Q: What does TASK give for Ga7P2As3Sb2 (R3m) (on the lattice of In7P2As3Sb2)?
A: The theoretical E_gap is 0.0 eV.

Q: What does r2SCAN meta-GGA give for Zr₂P₂O (C2/m, #12) (-3% (100) biaxial strain, out-of-plane dimension fixed)?
A: The density of states within about 0.2 eV of the Fermi energy is 0.145 states/eV per atom, the E_strain is 29.69 meV per atom and the mean in-plane stress (negative in compression) is -9.018 GPa.

Q: What does r2SCAN+rVV10 give for Ge₂Sb₂S₂Te₃ (R3m, #160) (remark: without LO-TO splitting)?
A: The ω_max(Γ) is 245 cm-1.

Task: estimate the DFT (PBEsol) result for ordered In₀.₇₅Ga₀.₂₅P (P4̄3m, #215) (remark: without LO-TO splitting).
Answer: ω_max(Γ) 328 cm-1

Q: What does DFT (PBEsol) give for SrYSi4 (I-4m2)?
A: The density of states within about 0.2 eV of the Fermi energy is 0.365 states/eV per atom.

Q: What does r2SCAN meta-GGA give for ordered Mg₀.₂₅Hg₀.₇₅S (I4̄2m, #121) (remark: doubtful)?
A: The average κL at 300 K is 0.730 W m⁻¹ K⁻¹, the lattice thermal conductivity perpendicular to the c axis at 300 K is 0.749 W m⁻¹ K⁻¹, the lattice thermal conductivity κL along c at 300 K is 0.691 W m⁻¹ K⁻¹ and the mean κ_lat of the monoisotopic crystal at T = 300 K is 0.733 W m⁻¹ K⁻¹.

Task: estimate the DFT-LDA result for V2Co (Fmmm).
Answer: theoretical E_gap 0.0 eV

Task: estimate the HSE06 hybrid DFT result for Ba₃Pd₃Zn₃GaSi₂ (Cm, #8) (remark: doubtful).
Answer: formation energy referenced to the R3m phases of BaPdZnGa and BaPdZnSi 2.041 meV per atom

Q: What does r2SCAN meta-GGA give for Co₅Pt (Cmmm, #65)?
A: The magnetic moment per atom is 1.7 μB/atom.

Q: What does DFT (PBEsol) give for Rb₂SnH₆ (P3̄m1, #164) (in the K₂SnH₆ lattice)?
A: The theoretical E_gap is 1.0 eV.

Q: What does TM give for CaMnF₆ (R3̄, #148) (-4.5% axial strain along [0001] at fixed cross-section)?
A: The max. atomic spin moment ms is 2.671 Bohr magnetons.

Q: What does SG4 give for V₂CSn (R3̄m, #166)?
A: The mean atomic volume is 13 A^3/atom.

Task: estimate the r2SCAN meta-GGA result for La₂YO₃ (P3̄m1, #164) (biaxially strained by -1.2% in the (0001) plane).
Answer: density of states within about 0.2 eV of the Fermi energy 0.466 states/eV per atom, E_strain 2.218 meV per atom and mean in-plane stress (negative in compression) -1.938 GPa

Q: What does DFT (PBEsol) give for NbCoSi (F4̄3m, #216) (remark: without LO-TO splitting)?
A: The ω_max(Γ) is 339 cm-1.

Task: estimate the HSE06 hybrid DFT result for Sc₂Ru₃Ga (Cmmm, #65).
Answer: B0 174 GPa

Q: What does DFT (PBEsol) give for NiSiP₂ (P4̄m2, #115)?
A: The formation energy from the elements is -0.3 eV atom⁻¹.

Q: What does r2SCAN meta-GGA give for V₂NbSi₂ (P4/mbm, #127)?
A: The density is 5.963 g cm⁻³, the mean nearest-neighbor separation is 2.462 Å, the cell parameter a is 6.582 Å, the c lattice constant is 3.226 Å and the mean distance between the vanadium site and the 6 closest atoms is 2.528 Å.

Q: What does MACE-MPA-0 (machine-learned potential) give for Ru3RhSn8 (P422) (+2% biaxial strain in the (100) plane, other dimensions held) (remark: without LO-TO splitting)?
A: The ω_max(Γ) is 155 cm-1.

Task: estimate the r2SCAN+SOC result for MgYAuGa (F-43m).
Answer: formation energy from the elements -0.7 eV atom⁻¹

Task: estimate the EAM (force field) result for FePt2Ni (P4/mmm) (+0.5% biaxial strain in the (001) plane).
Answer: lowest optical phonon frequency at Γ (imaginary shown as negative) 101.7 cm-1

Task: estimate the SCAN+rVV10 result for boron nitride (BN) (P6̄m2, #187) (+1.5% axial strain along [0001] at fixed cross-section).
Answer: theoretical minimum direct band gap 5.055 eV
Measurements on BN (hexagonal (layered), P63/mmc) find a smallest direct gap of 6.42 eV (film, 300 K, photocurrent excitation spectroscopy).

Q: What does DFT (PBEsol) give for Ag₃SiF₇ (Cm, #8) (biaxially strained by +3% in the (100) plane)?
A: The E_strain is 5.615 meV per atom and the mean in-plane stress (negative in compression) is 1.915 GPa.

Task: estimate the PBEsol+SOC result for HfFe5 (F-43m) (at 5 GPa).
Answer: magnetic moment per atom 1.7 μB/atom

Q: What does DFT (PBEsol) give for Sc2MnOs2Sn (P-3m1)?
A: The magnetic moment per atom is 0.5 μB/atom.

Q: What does PET-MAD-S 1.6 (machine-learned potential) give for K₃WS₄ (I4̄3m, #217)?
A: The formation energy from the elements is -1.2 eV atom⁻¹.

Task: estimate the HSEsol result for LiAgAl₂S₄ (I4̄, #82).
Answer: me* 0.33 m0

Q: What does DFT (PBEsol) give for CdZn3S3Te (Cm) (+3% uniaxial strain along [100], other dimensions held) (remark: without LO-TO splitting)?
A: The ω_max(Γ) is 287 cm-1.

Task: estimate the PET-OMAD-S (machine-learned potential) result for monoclinic AlGaO₃.
Answer: transverse acoustic velocity vT in polycrystalline form 4.216 km s⁻¹ and Debye temperature from elastic constants 648.0 K

Task: estimate the DFT (PBEsol) result for Mg₄SnSe₂Te₃ (R3m, #160) (biaxially strained by +2% in the (0001) plane).
Answer: E_strain 5.584 meV per atom and mean in-plane stress (negative in compression) 1.769 GPa

Task: estimate the DFT (PBEsol) result for La₃LuS₄ (Cmmm, #65).
Answer: formation energy from the elements -2.2 eV atom⁻¹

Q: What does GW (G0W0 from HSE06) give for zinc(II) selenide (ZnSe) (P4₂/mnm, #136)?
A: The theoretical E_gap is 3.1 eV.
Experimentally, ZnSe (sphalerite, F-43m) has a band gap of 2.58 eV (at Γ).

Task: estimate the TM result for Pt₇Au (Fm3̄m, #225).
Answer: formation energy from the elements 0.0 eV atom⁻¹